DFT-r2SCAN predicts that V2ZnSi3 [P1] has a total magnetic moment per atom of 0.0 Bohr magnetons per atom.
DFT-r2SCAN gives triclinic NbOF [P-1] a theoretical density of 5.15 g/cm³, an E_compound − E_competing phases of 24 meV atom⁻¹ and an E_coh of 6.21 eV per atom.
DFT-r2SCAN predicts that Cu2ZrO5 [P21/m] has a theoretical density of 5.26 g/cm³, an E_compound − E_competing phases of 197 meV atom⁻¹ and an E_coh of 5.06 eV per atom.
r²SCAN+U gives Cu3VO5 [P-1] a theoretical density of 5.64 g/cm³ and an E_compound − E_competing phases of 17 meV atom⁻¹.
DFT-r2SCAN predicts that the (411) face of cubic Rb3Ag4F12 [Im-3m] has a surface formation energy of 0.5 J/m2.
DFT-r2SCAN gives orthorhombic ScAl2N3 [Imm2] a total magnetic moment per atom of 0.0 Bohr magnetons per atom.
r²SCAN+rVV10 predicts that dzharkenite (FeSe2) has a cell volume per atom of 16 Å³/atom. Experimentally, FeSe2 (Pnnm) has a volume of 16.48 Å³/atom (50 K, diffraction).
DFT-r2SCAN gives Lu2ZrO5 [P21/c] a formation energy of -3.8 eV per atom.
DFT-r2SCAN predicts that tetragonal OsB [I4_1md] has a cell volume per atom of 10 Å³/atom.
r²SCAN+U predicts that hexagonal Cu3FeGa2Rh2O9 [P-6m2] has a theoretical density of 6.35 g/cm³ and an E_compound − E_competing phases of 52 meV atom⁻¹.
DFT-r2SCAN predicts that tetragonal Co2SiO4 [I-42d] has a bulk modulus B0 of 138 GPa. In experiments on Co2SiO4 (phase not stated), the bulk modulus is 148.2 GPa (300 K, adiabatic, isotropic average).
DFT-r2SCAN predicts that Cr2Mn4GeSiC2 [Amm2] has a total magnetic moment per atom of 0.0 Bohr magnetons per atom.
DFT-r2SCAN predicts that tetragonal MnNi4Be2Ga [P4/mmm] has a bulk modulus B0 of 176 GPa.
r²SCAN+rVV10 gives orthorhombic LaVP2 [Pbcm] (remark: the magnetic order is undecided) a total magnetic moment per atom of 0.0 Bohr magnetons per atom.
r²SCAN+U+rVV10 predicts that trigonal PbCuO2 [P-3m1] has a rigidity modulus of 21 GPa and a Young modulus of 51 GPa.
r²SCAN+U gives the (0001) face of hexagonal FeInO3 (remark: may be polar) a surface formation energy of 1.5 J/m2.
the learned potential PET-OMATPES, at its own relaxed structure and not DFT's predicts that monoclinic Co3P4 [P2_1/m] has an equilibrium volume predicted by a machine-learned interatomic potential of 12.47 Å³/atom, a MLIP formation energy (MLIP-relaxed structures) of -0.395 eV per atom and a formation energy with respect to competing phases, with relaxations and energies from the same ML interatomic potential of 123 meV atom⁻¹.
r²SCAN+D4 predicts that tetragonal ScOBr [P4/nmm] has a formation energy of -3.0 eV per atom.
DFT-r2SCAN gives orthorhombic La3Rh4Zn4 [Immm] a rigidity modulus of 22 GPa and a Young modulus of 61 GPa.
r²SCAN+U predicts that triclinic Ni2WO6 [P-1] has a formation energy of -1.5 eV per atom.
DFT-r2SCAN gives Ag3CuHf2O6 [P63] a total magnetic moment per atom of 0.0 Bohr magnetons per atom.
DFT-r2SCAN predicts that Y4B3 [Pmm2] (remark: the magnetic order is undecided) has a maximum local magnetic moment of 0.45 μ_B, a μ_0M_s of 0.13 T, a spin polarization ratio at the Fermi energy (absolute value) of 0.00 % and a FM stabilisation energy against the most favourable competing order of 0.0 meV per magnetic atom.
the RPA on formation and cohesion (on r²SCAN's orbitals) gives tetragonal Sr2ScO3 [I4mm] a RPA atomization energy per atom of 5.44 eV per atom and a RPA formation energy of -3.05 eV per atom.
DFT-r2SCAN gives hexagonal Mn3Si [P6_3/mmc] a net magnetic moment per magnetic atom induced by 1% strain of 0.022 μ_B, a net magnetization due to an applied strain of 1% of 15 mT and an energy of the lowest collinear state above the unstrained magnetic structure of 101.1 meV per magnetic atom.
DFT-r2SCAN gives Ni2Co2SeS7 [P1] a bulk modulus B0 of 101 GPa.
DFT-r2SCAN gives BaMg2In2N4 [P63/mmc] a total magnetic moment per atom of 0.0 Bohr magnetons per atom.
DFT-r2SCAN gives monoclinic Cd3IrO6 [P2_1/c] a bulk modulus B0 of 149 GPa.
DFT-r2SCAN predicts that orthorhombic YHfGe2N5 [Cmcm] has a total magnetic moment per atom of 0.0 Bohr magnetons per atom.
r²SCAN+rVV10 predicts that trigonal ZnMnCrTe3 [P3m1] has a theoretical density of 6.11 g/cm³, an E_compound − E_competing phases of 35 meV atom⁻¹, an E_coh of 3.20 eV per atom and a DOS at the Fermi level of 0.18 per eV per atom.
r²SCAN+U predicts that triclinic YTiO3 [P-1] has a maximum local magnetic moment of 0.68 μ_B, a μ_0M_s of 0.00 T and a FM stabilisation energy against the most favourable competing order of -16.9 meV per magnetic atom. Experimentally, YTiO3 (Pnma) has an ordered moment of 0.77 μB (powder, for Ti, low temperature, neutron diffraction). Experimentally, YTiO3 (phase not stated) has a saturation moment per atom of 0.168 μB (4.2 K, b and c are easy axes, magnetization).
DFT-r2SCAN predicts that tetragonal Y2Si [I4/mmm] (remark: the magnetic order is undecided) has a maximum local magnetic moment of 0.19 μ_B, a μ_0M_s of 0.01 T and a spin polarization ratio at the Fermi energy (absolute value) of 3 %.
DFT-r2SCAN predicts that hexagonal Cm [P6_3/mmc] has a computed E_gap of 0.0 eV.